C18H10Cl2 (P-1): theory against experiment

Volume
- calculated, r²SCAN+rVV10: 10.17 Å³/atom
- calculated, HSE06+D3(BJ): 10.41 Å³/atom
- calculated, HSE06+D3: 10.72 Å³/atom
- calculated, r²SCAN+D3(BJ)-ATM: 10.4 Å³/atom
- calculated, r²SCAN+D3(BJ): 10.27 Å³/atom
- calculated, rVV10: 10.28 Å³/atom
- experiment: 10.80 Å³/atom (293 K, diffraction)